Computed values

formula, symmetry, system, experiment, theory, V/N [Å³/atom]
L12 Fe3Ni, Pm-3m, -1% uniaxial strain along [001], -, EAM (force field), 11
InYAl2N4, P-42m, -, -, rev-vdW-DF2, 14
SbGaSeTe2, R3m, -, -, PBE+D3(BJ), 27
TaNbN2, P-6m2, "ε_[11-20] = +1.5%, uniaxial", -, PBE, 11
Al3P2As, P3m1, -, -, PBE, 22
AuCu6, R-3m, "ε_[0001] = -1.5%, uniaxial", -, PET-OMat-S (machine-learned potential), 13
CdZrN2, R-3m, -, -, revTPSS, 13
Sn3Se2Te, P-3m1, -, -, SevenNet-0 (machine-learned potential), 29
InAlN2, R-3m, -, -, PBEsol, 10
orthorhombic caesium lead bromide, -, "(001) biaxial strain, ε = -2.4%", "unstrained CsPbBr3 (Pnma): volume 39.66 Å³/atom (293 K, diffraction)", PET-OMAD-S (machine-learned potential), 36
Zr2GeSiO8, I-4, -2.4% uniaxial strain along [110], -, MACE-MPA-0+D3(BJ) (machine-learned potential), 10
MgLu2O4, I4/mmm, P = 3 GPa, -, PBE, 12
Ga5AlAs3Sb3, P3m1, -, -, PBE, 27
indium gallium zinc oxide, R3m, "ε_[11-20] = +0.8%, uniaxial", -, PBE, 12
ScZnInO4, R3m, "(0001) biaxial strain, ε = +1%", -, PBEsol, 13
Eu2Sr3Sn2P6, Pbam, -, -, PBE+U, 27
LiScTe2, R-3m, -, -, PET-OMat-S (machine-learned potential), 26
NbMnB, P-62m, -, -, PBEsol, 11
GeSi3, Cm, "(001) biaxial strain, ε = -2%", -, GFN1-xTB (tight binding), 22
Ta4GeC3, P-43m, "ε_[001] = +1.5%, uniaxial", -, r²SCAN, 16
α-trisilicon tetranitride, -, -, volume 10.49 Å³/atom (diffraction), PBE, 11
C16 Zr2Rh, -, -, -, r²SCAN, 20
Mg4SeTe3, P3m1, -, -, LDA, 31
ZrHfO4, Pmc2_1, -, -, PBEsol, 21